Simulation summary

Crystal, Symmetry, Case, Method, Volume [Å³ per atom], experimental value
Ba4Hg3Ga, "Pmm2, #25", -, PET-OMat-S (machine-learned potential), 38.7, -
RuPtCuAl3, "Cmmm, #65", "SL with (m, n) = (1, 1)", DFT (PBEsol), 13.4, -
Mg4Ta2Pd3Pt3, P4/mmm, 1 + 1 superlattice, HSE06 hybrid DFT, 15.7, -
Ca2ZrSiO6, "P4/mmm, #123", "SL with (m, n) = (1, 1)", MACE-MPA-0 (machine-learned potential), 12.2, -
ScAgCuIn, "F-43m, #216", -, r2SCAN meta-GGA, 17.7, -
LuScMn2Ru2Si2Ge2, "P2, #3", "SL with (m, n) = (2, 2)", r2SCAN meta-GGA, 16.1, -
InSb2, "P6/mmm, #191", -, PET-MAD-S 1.6 (machine-learned potential), 27.4, -
Ca2LaGeN, "P4/mmm, #123", -, SevenNet-0 (machine-learned potential), 23.3, -
ScNi4Au, "F-43m, #216", -, DFT (PBEsol), 12.7, -
Ta2VMn, "P4/mmm, #123", -, r2SCAN meta-GGA, 14.9, -
Ti4Fe3Ir, "P4/mmm, #123", -, DFT-LDA, 12.6, -
NaTmS2, "R-3m, #166", -, r2SCAN meta-GGA, 22.0, "volume = 21.88 Å³/atom (293 K, diffraction)"
Sc2RuCu, Fm-3m, -, r2SCAN meta-GGA, 16.5, -
Sc2Hf4AsP, C2/m, 2 + 2 superlattice, SevenNet-l3i5 (machine-learned potential), 20.2, -
fergusonite lutetium niobate, "C2/c, #15", -, DFT (PBEsol), 11.7, -
Au2In3, "P-3m1, #164", -, PET-OMat-S (machine-learned potential), 24.5, -